Calculated properties

According to r2SCAN, MgIrRuCoC (Pmmm) has a cell parameter a of 3.755 angstrom, a lattice constant b of 4.020 angstrom, a unit cell dimension c of 4.063 angstrom, a ρ_calc of 10.52 g/cm³ and an average nearest-neighbor distance of 2.109 angstrom.

According to r2SCAN, Pt3Pd4Sn (C2/m) has a cell parameter a of 8.806 angstrom, a lattice constant b of 3.988 angstrom, a unit cell dimension c of 7.945 angstrom, a ρ_calc of 15.07 g/cm³, an average nearest-neighbor distance of 2.777 angstrom and a conventional unit cell angle β of 116.8 deg.

At the PBEsol level, CeAu2Ga2 (I4/mmm) shows a cell parameter a of 4.409 angstrom, a ρ_calc of 11.38 g/cm³ and an average nearest-neighbor distance of 2.659 angstrom.

At the PBEsol level, Ag3RuF7 (Cm) shows a cell parameter a of 8.637 angstrom, a lattice constant b of 7.189 angstrom, a unit cell dimension c of 5.983 angstrom, a ρ_calc of 5.892 g/cm³, an average nearest-neighbor distance of 2.020 angstrom and a conventional unit cell angle β of 122.2 deg.

At the HSE06+D3 level, C6Br6 (P2_1/c) shows a cell parameter a of 8.630 angstrom, a lattice constant b of 4.162 angstrom, a unit cell dimension c of 17.30 angstrom, a ρ_calc of 3.300 g/cm³, an average nearest-neighbor distance of 1.634 angstrom and a conventional unit cell angle β of 116.8 deg.

According to r2SCAN, Au3Ag4 (Immm) has a cell parameter a of 2.903 angstrom, a lattice constant b of 4.125 angstrom, a unit cell dimension c of 20.33 angstrom, a ρ_calc of 13.95 g/cm³ and an average nearest-neighbor distance of 2.896 angstrom.

At the r2SCAN level, SrBaZrVO6 (F-43m) shows a cell parameter a of 8.062 angstrom, a ρ_calc of 5.870 g/cm³ and an average nearest-neighbor distance of 2.137 angstrom.

According to r²SCAN+D3(BJ), C10H10Cl4N2Pt (C2/m) (at 6 GPa) has a cell parameter a of 9.274 angstrom, a lattice constant b of 11.20 angstrom, a unit cell dimension c of 6.561 angstrom, a ρ_calc of 3.175 g/cm³, an average nearest-neighbor distance of 1.314 angstrom and a d_min(H–first shell) of 1.028 angstrom. Measurements on C10H10Cl4N2Pt (C2/m) find b = 11.695 Å (single crystal, 173 K, single-crystal X-ray diffraction, on the paper's own axes).

At the r²SCAN+D3(BJ) level, Sb2Si3S9 (P6_3/m) (-1% biaxial strain in the (0001) plane) shows a cell parameter a of 8.325 angstrom, a unit cell dimension c of 11.79 angstrom, a ρ_calc of 2.892 g/cm³, an average nearest-neighbor distance of 2.166 angstrom, a d_min(Sb–first shell) of 2.482 angstrom and a maximum distance from Sb to its first-shell neighbors of 2.482 angstrom.

According to PBEsol, Li2ZnGeS4 (C2) has a cell parameter a of 7.861 angstrom, a lattice constant b of 10.18 angstrom, a unit cell dimension c of 5.559 angstrom, a ρ_calc of 2.958 g/cm³ and an average nearest-neighbor distance of 2.285 angstrom. Experimentally, Li2ZnGeS4 (α, orthorhombic) has a density of 2.922 g/cm³ (X-ray density).

At the r2SCAN level, CoNi3Sn2 (P-3m1) shows a cell parameter a of 4.222 angstrom, a unit cell dimension c of 5.236 angstrom, a ρ_calc of 9.707 g/cm³, an average nearest-neighbor distance of 2.502 angstrom, a d_min(Sn–first shell) of 2.444 angstrom and a maximum distance from Sn to its first-shell neighbors of 2.811 angstrom.

According to HSE06, In3GaAl3N7 (R3m) has a cell parameter a of 3.282 angstrom, a unit cell dimension c of 56.94 angstrom, a ρ_calc of 5.562 g/cm³ and an average nearest-neighbor distance of 1.954 angstrom.

At the r2SCAN level, Ru4NiCu3Al8 (Amm2) (-1% biaxial strain in the (010) plane) shows a cell parameter a of 2.972 angstrom, a lattice constant b of 5.896 angstrom, a unit cell dimension c of 23.44 angstrom, a ρ_calc of 7.030 g/cm³, an average nearest-neighbor distance of 2.528 angstrom and a d_min(Ru–first shell) of 2.505 angstrom.

At the r2SCAN level, ordered Sn0.45Ge0.15Si0.4 (C2) (-1% uniaxial strain along [001]) shows a cell parameter a of 5.998 angstrom, a lattice constant b of 30.04 angstrom, a unit cell dimension c of 5.921 angstrom, a ρ_calc of 4.703 g/cm³, an average nearest-neighbor distance of 2.544 angstrom and a d_min(Si–first shell) of 2.443 angstrom.

According to r2SCAN, MoRu3Ni2 (Amm2) (+2% uniaxial strain along [100]) has a cell parameter a of 4.327 angstrom, a lattice constant b of 2.664 angstrom, a unit cell dimension c of 13.61 angstrom, a ρ_calc of 10.94 g/cm³, an average nearest-neighbor distance of 2.587 angstrom and a d_min(Mo–first shell) of 2.557 angstrom.

At the HSE06+D3 level, CdSbO2F (P2_1/m) (-2% uniaxial strain along [010]) shows a cell parameter a of 5.456 angstrom, a lattice constant b of 3.852 angstrom, a unit cell dimension c of 7.558 angstrom, a ρ_calc of 6.024 g/cm³, an average nearest-neighbor distance of 2.066 angstrom and a d_min(O–first shell) of 1.962 angstrom.